DFT results

HISS predicts that trigonal BaRuTeO$_6$ in P312 has a highest spin magnetic moment among all atomic sites of 1.386 μ_B.

r²SCAN predicts that MnGeO3 in C2/c (remark: not the ground state) has a highest spin magnetic moment among all atomic sites of 4.376 μ_B. Measurements on it find an ordered moment of 4.29 μB (for Mn, 4 K, neutron powder diffraction).

optB88-vdW predicts that orthorhombic InMnF$_3$ in Ama2 (remark: not the ground state) has a highest spin magnetic moment among all atomic sites of 4.587 μ_B.

HSE06 gives the Mo$_{\mathrm{Sn}}$ defect in cubic barium stannate in Pm$\bar{3}$m (1 in 7) (remark: doubtful: differences from other cells or methods may come from unequal k-meshes, smearings or other settings) a highest spin magnetic moment among all atomic sites of 1.646 μ_B.

r²SCAN predicts that cubic FeIr$_3$ in Pm$\bar{3}$m (remark: doubtful) has a highest spin magnetic moment among all atomic sites of 3.276 μ_B.

TASK gives monoclinic Na$_2$Li$_2$RuO$_4$ in C2/m (remark: not the ground state) a highest spin magnetic moment among all atomic sites of 1.540 μ_B.

HSE06 gives the (11$\bar{2}$0) surface plane of rhombohedral LiTbSe$_2$ in R$\bar{3}$m (8.1 Å film) a highest spin magnetic moment among all atomic sites of 5.918 μ_B.

r2SCAN+rVV10 gives monoclinic ScInCrF$_6$ in C2 a highest spin magnetic moment among all atomic sites of 3.308 μ_B.